Within vdW-DF-cx, trigonal calcium magnesium vanadium iodide CaMgVI6 in P312, no. 149 (ε_biax = -1% in the (0001) plane) is found to have a magnetic moment per atom of 0.3 μB per atom.

FePdPt2 in P4/mmm (-0.75% uniaxial strain along [110]) was studied in HSE06, where its magnetic moment per atom equals 1.3 μB per atom.

orthorhombic SnGeMo2O8 in Imm2, no. 44 was studied in TASK (remark: not the ground state), where its magnetic moment per atom equals 0.3 μB per atom.

Within HSE06, FePtPdNi5 in P4/mmm is found to have a magnetic moment per atom of 1.1 μB per atom.

Within PBEsol, trigonal intermetallic Fe2Zn3 in P-3m1, no. 164 is found to have a magnetic moment per atom of 0.8 μB per atom.

L21 MnFe2Si (uniaxial [001] strain of -0.75%) was studied in r²SCAN+SOC, where its magnetic moment per atom equals 0.8 μB per atom. As measured, unstrained MnFe2Si (Fm-3m) has a saturation moment per atom of 0.625 μB (isothermal magnetization at 100 K).

Within PBEsol, trigonal cobalt metaphosphate in P-31m, no. 162 (remark: not the ground state) is found to have a magnetic moment per atom of 0.3 μB per atom.

Within r²SCAN+rVV10, Fe2Pt3Co in C2/m is found to have a magnetic moment per atom of 1.6 μB per atom.